Computed values

r²SCAN run on monoclinic Cd3PbSe2Sn4Te6 [Pm, No. 6] (remark: doubtful: it includes the strain energy of another functional's geometry) finished: ΔEf = -0.4 eV/atom
SevenNet-0 (machine-learned potential) run on orthorhombic BaCuF2O2Sr [Cmcm, No. 63] finished: ΔEf = -2.6 eV/atom
PET-OMAD-S (machine-learned potential) run on rhombohedral CdO3Ti, 4 GPa finished: volume = 11 Å³ per atom [measured: CdO3Ti (R-3) at ambient pressure: volume = 11.85 Å³/atom (diffraction)]
PET-OMat-S (machine-learned potential) run on orthorhombic AlGaLaZn2 [Imm2, No. 44] finished: volume = 20 Å³ per atom
SevenNet-0 (machine-learned potential) run on cubic Cr4N [Pm-3m, No. 221] finished: volume = 11 Å³ per atom
PET-MAD-S 1.6 (machine-learned potential) run on monoclinic Au8GaZn2 [C2/m, No. 12] finished: volume = 17 Å³ per atom
r2SCAN+rVV10+SOC run on cubic Cu4IrTi [F-43m, No. 216], under biaxial strain of +1.2% in the (001) plane finished: calculated bandgap = 0.0 eV
GGA-PBEsol run on tetragonal Ge3Pt2Zr [I4/mmm, No. 139] finished: ΔEf = -0.5 eV/atom
TM run on tetragonal Fe2InSi [P4/mmm, No. 123], opposite spins on successive (110) layers finished: D(E) averaged from about 0.4 eV below to about 0.4 eV above EF = 1.130 states/eV per atom, largest atomic spin magnetic moment = 0.022 Bohr magnetons, ΔE relative to the FM-initialized calculation = 13.49 meV per Fe atom
SevenNet-0 (machine-learned potential) run on IrCo7 [Fm-3m] finished: volume = 11 Å³ per atom
HSE run on rhombohedral AgN2Nb [R-3m, No. 166] finished: volume = 13 Å³ per atom
GGA-PBEsol run on MgGa [C2/m] finished: D(E) averaged from about 0.2 eV below to about 0.2 eV above EF = 0.374 states/eV per atom, mean carrier speed at the Fermi energy = 10.82 10⁵ m/s
r²SCAN run on FeRhAu [P4/nmm] (remark: doubtful: it relaxed to a cell whose proportions differ from the given one's by over 8%) finished: D(E) averaged from about 0.2 eV below to about 0.2 eV above EF = 0.542 states/eV per atom, spin polarisation in the vicinity of the Fermi level = -43.93 %, largest atomic spin magnetic moment = 3.302 Bohr magnetons
HSE run on tetragonal GeN8PbSi4 [I-4, No. 82] finished: mass density = 5.522 g/cc, avg. NN distance rNN = 1.762 angstrom, unit cell dimension a = 6.666 angstrom, c = 6.824 angstrom, average distance from the Pb site to its 4 nearest neighbors = 2.057 angstrom
HSE run on hexagonal InS2Sc [P63/mmc, No. 194], under biaxial strain of -1% in the (10-10) plane finished: conduction-band effective mass = 0.39 m_e
PBEsol+DMFT run on orthorhombic Fe2Ni [Immm, No. 71], under biaxial strain of +1% in the (010) plane finished: maximum dynamically screened moment of a d shell in the paramagnetic state = 1.672 Bohr magnetons, largest instantaneous d-shell magnetic moment = 2.333 Bohr magnetons, quasiparticle mass enhancement = 3.591